First-principles data

[r2SCAN] YTeH [P63/mmc]: harmonic mean of the directional hole effective masses = 0.259 mₑ
[r2SCAN] SrGe₄Se₂S₃ [Immm, #71] (remark: without LO-TO splitting): highest-frequency Γ mode without LO–TO splitting = 303 cm-1
[HSE06] In₂Ni₆N [Fm3̄m, #225]: E_form = -0.11 eV atom⁻¹
[rev-vdW-DF2] NbTaHf₂Ge₂ [P4̄m2, #115]: average DOS within approximately ±0.2 eV of the Fermi level = 0.363 states/eV per atom
[PBEsol] V₂BiLaO₈ [I4̄m2, #119]: Tr(κ_L)/3 at 300 K = 2.541 W/m-K, 300 K lattice thermal conductivity (LTC) transverse to the c axis = 2.129 W/m-K, κ_L,c(300 K) = 3.364 W/m-K, direction-averaged lattice contribution to the thermal conductivity at 300 K with every element isotopically pure = 2.542 W/m-K
[r²SCAN+SOC] Sn₃IrCa [I4mm, #107]: mean atomic volume = 25.1 Å³/atom
[r²SCAN+D3(BJ)] TiHf₂Sc₆Mg₃ [Cmmm, #65]: E_form = -0.02 eV atom⁻¹
[PBEsol] brannerite-type CuV2O6 [C2/m] (remark: doubtful: the cells may differ in a second way, such as a distortion that only some of them made, so their differences needn't come from the stated change; without LO-TO splitting): highest-frequency Γ mode without LO–TO splitting = 902 cm-1
[r2SCAN] Ga₅P₂As₂Sb [R3m, #160], under biaxial strain of +1% in the (101̄0) plane, other dimensions fixed: ⟨d_NN⟩ = 2.433 angstrom, smallest first-neighbour distance of gallium = 2.367 angstrom, longest center-to-vertex distance in the Ga coordination polyhedron = 2.668 angstrom
[SOGGA] PbGeSi [C2/m]: average DOS within approximately ±0.2 eV of the Fermi level = 0.137 states/eV per atom
[AM05] Rh₂MgCaN₂ [P4/mmm, #123]: average DOS within approximately ±0.2 eV of the Fermi level = 0.469 states/eV per atom
[r2SCAN] WSrCa₂O₆ [C2/m, #12]: E_form = -2.95 eV atom⁻¹
[MACE-MPA-0 (machine-learned potential)] Ir₅Cr [Cmmm, #65]: softest optical mode frequency at q = 0 (negative if unstable) = 98.94 cm-1
[PBEsol] NiNbSi [P6̄2m, #189]: mean atomic volume = 13.3 Å³/atom
[vdW-DF3-opt1] SiC [P-6m2], +0.5% uniaxial strain along [11-20]: theoretical lowest direct bandgap = 1.792 eV; vs expt.: unstrained SiC (cubic, F-43m): smallest direct gap = 6.0 eV (300 K)
[PET-OMat-S (machine-learned potential)] BiLiSr [I4₁md, #109]: bulk elastic modulus = 28 GPa
[PBEsol] PNO [I2₁2₁2₁, #24]: static ε_r = 6.2
[PBEsol] cadmium telluride (CdTe), +1% (110) biaxial strain: mean atomic volume = 34.5 Å³/atom; vs expt.: unstrained CdTe (F-43m): volume = 34.01 Å³/atom (diffraction)
[PBEsol] Ru₂Mn₂YLaP₄ [C222, #21]: E_form = -1.04 eV atom⁻¹
[MS-B86bl] LaMg₃ [Fm3̄m, #225]: mean atomic volume = 26.7 Å³/atom; vs expt.: volume = 26.16 Å³/atom (diffraction)
[r²SCAN+rVV10] austenite GaNiMn₂: mean atomic volume = 13.4 Å³/atom
[HISS] SrZnO2 [P3121]: softest optical mode frequency at q = 0 (negative if unstable) = 45.22 cm-1
[r2SCAN] hafnium monosulfide (HfS) [P6₃/mmc, #194], at the lattice parameters of TiS: average DOS within approximately ±0.2 eV of the Fermi level = 0.392 states/eV per atom, mean carrier speed at the Fermi energy = 4.689 10⁵ m/s, intraband plasma frequency ω_p (isotropic average) = 4.706 eV, intraband plasma frequency ω_p (E ∥ ab) = 4.687 eV, c-axis Drude plasma frequency = 4.744 eV, orientation-averaged ρλ product = 13.39 10⁻¹⁶ Ω m²
[MS-B86bl] Zn₂Mg₂Ba [I4/mmm, #139]: average DOS within approximately ±0.2 eV of the Fermi level = 0.745 states/eV per atom
[PET-OMat-S+D3(BJ) (machine-learned potential)] Ga₃InTe₂Se₂ [R3m, #160], -0.5% (0001) biaxial strain (remark: without LO-TO splitting): highest-frequency Γ mode without LO–TO splitting = 281 cm-1
[MACE-MPA-0+D3(BJ) (machine-learned potential)] trigonal selenium [P3₁21, #152], uniaxial strain ∥ [11̄00]: -0.75%: strain energy per atom = 0.063 meV/atom, σ_uniaxial (tensile > 0) = -0.093 GPa
[PBEsol] In₃AuP₂Se₂ [P4̄m2, #115]: mean atomic volume = 26.3 Å³/atom
[PET-OMat-S (machine-learned potential)] B1 gallium nitride: mean atomic volume = 9.8 Å³/atom; vs expt.: GaN (P63mc): volume = 11.52 Å³/atom (diffraction)
[HSE06] InLa₇ [Fm3̄m, #225], uniaxial strain ∥ [110]: +4.5%: theoretical E_g = 0.00 eV
[LDA] SbTe₅ [P2/m, #10], +1% (001) biaxial strain (remark: without LO-TO splitting): highest-frequency Γ mode without LO–TO splitting = 143 cm-1
[MS-PBEl] In₄N₂PAs [Pm, #6]: average DOS within approximately ±0.2 eV of the Fermi level = 0.140 states/eV per atom
[WC] SnSrSb₂O₈ [C2/m, #12] (remark: doubtful: it includes the strain energy of another functional's geometry): E_form = -1.65 eV atom⁻¹